DFT-PBE predicts that tetragonal hafnium ruthenium palladium antimonide (Hf2RuPdSb2) [I-42d, #122] has a volume per atom of 21.2 A^3/atom. r2SCAN+rVV10 gives hexagonal NeWI3 [P-6, #174] a net magnetization of 0.00 μB/atom. DFT-PBE predicts that orthorhombic SrMgAg intermetallic [Pnma, #62] has a calculated bandgap of 0.00 eV. r2SCAN+U predicts that triclinic lithium cobalt fluoride (Li2Co3F12) [P1, #1] has a calculated minimum vertical gap between the valence and conduction bands of 1.54 eV. DFT (r2SCAN) predicts that Co2Mn2O3S [C2] has a ΔEf of -1.32 eV per atom. DFT (r2SCAN) predicts that tetragonal BaRh2Sn2 intermetallic [P4/nmm, #129] (no spin) has a modulus of rigidity (G) of 25 GPa and a Young's modulus of 70 GPa. r2SCAN+rVV10 predicts that monoclinic cesium indium telluride (CsIn3Te5) [Cm, #8] has a net magnetization of 0.00 μB/atom. r2SCAN+rVV10 gives monoclinic Pb2CuB2O6 [C2/m, #12] a D_calc of 7.31 g/cc, an energy relative to competing phases of 14 meV per atom and a cohesive energy of 5.48 eV per atom. Measurements on Pb2CuB2O6 (P21/c) find a density of 7.172 g/cm³ (X-ray density). DFT (r2SCAN) gives trigonal lithium barium tungsten oxide (Li2BaW2O8) [P321, #150] a volume per atom of 17.4 A^3/atom. DFT-PBE gives cubic NaAg2 intermetallic [Fd-3m, #227] a volume per atom of 21.5 A^3/atom. As measured, it has a volume of 20.72 Å³/atom (diffraction). DFT (r2SCAN) gives Ca(N3)2 [P-1] a D_calc of 1.63 g/cc and a cohesive energy of 4.54 eV per atom. As measured, Ca(N3)2 (Fddd) has a density of 2.2 g/cm³. DFT (r2SCAN) gives orthorhombic strontium copper fluoride (Sr2CuF6) [Cmce, #64] (remark: the magnetic order is undecided) a net magnetization of 0.11 μB/atom.